DFT results

compound	space group	system	method	remark	result	measured
tungstia	#113	under biaxial strain of -2% in the (001) plane	DFT (PBE)	-	length of lattice vector a 7.493 angstrom; lattice parameter c 4.045 angstrom; ρ 6.780 g/cm³; mean nearest-neighbor separation 1.827 angstrom; minimum distance from W to its nearest neighbors 1.759 angstrom; largest W–ligand distance in the first coordination shell 2.285 angstrom	unstrained WO3 (P21/c): density = 7.16 g/cm³ (crystalline, approximate)
Al₂O₆PbSn	#155	-	DFT (PBE)	doubtful	DOS within ~0.2 eV of E_F 0.080 states/eV per atom	-
B2 ScRu	Pm-3m	+0.75% biaxial strain in the (001) plane	PW91	-	DOS within ~0.2 eV of E_F 0.951 states/eV per atom; mean Fermi speed 5.008 10⁵ m/s	-
IrSi₂Ti	#123	-	DFT-LDA	-	volume per atom 13.3 Å^3/atom	-
ordered CsTa₀.₅Nb₀.₅O₃	#225	at a pressure of 2.5 GPa	DFT-LDA	-	length of lattice vector a 8.109 angstrom; ρ 7.917 g/cm³; mean nearest-neighbor separation 2.195 angstrom; mean bond length between the Cs site and its 12 nearest neighbours 2.867 angstrom	-
BN	P-6m2	started as P-6m2	rev-vdW-DF2	-	heat of formation -1.37 eV/atom	BN (hexagonal, P63/mmc): formation enthalpy = -254.4 kJ/mol, or -1.318 eV/atom (298 K)
MgAl2O4	Imma	+2.4% biaxial strain in the (010) plane, other dimensions held	PET-OMat-S (machine-learned potential)	-	energy relative to the unstrained structure 15.76 meV/atom; mean in-plane stress (negative in compression) 10.37 GPa	-
hcp iridium	-	-	DFT (PBE)	-	volume per atom 14.6 Å^3/atom	Ir (Fm-3m): volume = 14.15 Å³/atom (diffraction)
HgZn7S6Se2	Cm	-	SevenNet-l3i5+D3(BJ) (machine-learned potential)	-	incompressibility 69 GPa	-
copper	-	-	revPBE	-	volume per atom 12.2 Å^3/atom	volume = 11.60 Å³/atom (diffraction)
Li₄Nb₃Ti	#229	under biaxial strain of -1% in the (111) plane	MACE-MPA-0 (machine-learned potential)	-	wavenumber of the lowest-lying optical phonon at the Brillouin zone centre (negative if imaginary) 29.23 cm-1	-
cubic plumbous fluoride	-	-	HSE06@PBE	-	computed E_g^dir 5.826 eV	band gap = 5.0 eV (CaF2 type, approximate)
AgAlCoTi	#99	under biaxial strain of -2.4% in the (001) plane	DFT (PBE)	doubtful	mean Fermi speed 2.421 10⁵ m/s	-
CoFeNi₂	#25	under biaxial strain of -2.4% in the (100) plane	DFT (PBEsol)	-	magnetic moment 1.36 μB per atom	-
CGe₄	#12	-	PW91	-	DOS within ~0.2 eV of E_F 0.071 states/eV per atom	-
BAs	-	sheet	revPBE+D3(BJ)	-	E_vac − E_CBM 4.10 eV	-
lanthanum sesquioxide	#191	+2% equibiaxial strain in (0001), other strain components zero	MACE-MPA-0 (machine-learned potential)	-	energy relative to the unstrained structure 10.20 meV/atom; mean in-plane stress (negative in compression) 3.441 GPa	-
Sc₂SeTe₂	-	isolated sheet	DFT (PBE)	-	ionization energy 5.30 eV	-
TiPbCSn	P3m1	-	DFT (PBE)	-	computed energy band gap 0.00 eV	-
CsCl-type CdSc	-	at a pressure of 1 GPa	DFT (PBE)	-	C44 59.72 GPa; Poisson's ratio from the Hill-averaged bulk and shear moduli 0.293; polycrystalline longitudinal sound velocity 4.450 km s⁻¹; aggregate shear-wave velocity V_S 2.405 km s⁻¹; θ_D^el 285.4 K	-
O₇ScSi₂Y	#5	under biaxial strain of +1.5% in the (001) plane	DFT (PBE)	-	length of lattice vector a 6.851 angstrom; cell parameter along the b axis 8.908 angstrom; lattice parameter c 4.670 angstrom; ρ 3.603 g/cm³; mean nearest-neighbor separation 1.746 angstrom; minimum distance from Sc to its nearest neighbors 2.144 angstrom	-
nickel	-	-	DFT (PBE)	-	C12 156.2 GPa; C44 126.3 GPa; largest on-site spin moment 0.654 μB; Poisson's ratio from the Hill-averaged bulk and shear moduli 0.295; polycrystalline longitudinal sound velocity 5.971 km s⁻¹; aggregate shear-wave velocity V_S 3.221 km s⁻¹	C12 = 150 GPa (10 MHz pulse-echo), C44 = 118.5 GPa (298 K), ordered moment = 0.62 μB (for Ni, neutron scattering), Poisson's ratio = 0.31 (fcc), longitudinal speed of sound = 5480 m/s, or 5.48 km/s, transverse speed of sound = 3080 m/s (fcc)
ordered Mg₀.₇₅Zn₀.₂₅O	#123	-	RPBE	-	heat of formation -2.39 eV/atom	-
Eu₄Ga₂Mg₃Sn₃	#194	-	PBE+U	-	largest on-site spin moment 6.800 μB	-
CaO₆PbTi₂	#99	uniaxial strain ∥ [110]: -1.2%	DFT (PBEsol)	-	electron effective mass m* 0.71 mₑ	-
ordered Ta₀.₅Nb₀.₅WS₄	#25	-	DFT-LDA	-	volume per atom 17.8 Å^3/atom	-
wurtzite zinc monosulfide	-	-	r2SCAN meta-GGA	-	harmonic average of the effective mass of holes over crystal directions 0.448 mₑ; melting point 1866 K	hole mass = 1.4 m_e (along c, top); ZnS (wurtzite, P63mc): melting point = 2038 K (under 150 atm)
CdO₄SrV	#107	-	DFT (PBE)	-	magnetic moment 0.12 μB per atom	-
double perovskite caesium silver indium bromide	#225	-	DFT (PBE)	-	volume per atom 35.2 Å^3/atom	-
ordered Zr₀.₂₅Ti₀.₇₅O₂	#21	-	DFT (PBEsol)	without LO-TO splitting	highest-frequency Γ mode without LO–TO splitting 821 cm-1	-
B₃GaN₂P₂	#44	under biaxial strain of -0.8% in the (010) plane	PBE+D3(BJ)	-	volume per atom 14.2 Å^3/atom	-
gamma-NOTa	-	-	r2SCAN meta-GGA	-	electron effective mass m* 1.19 mₑ	-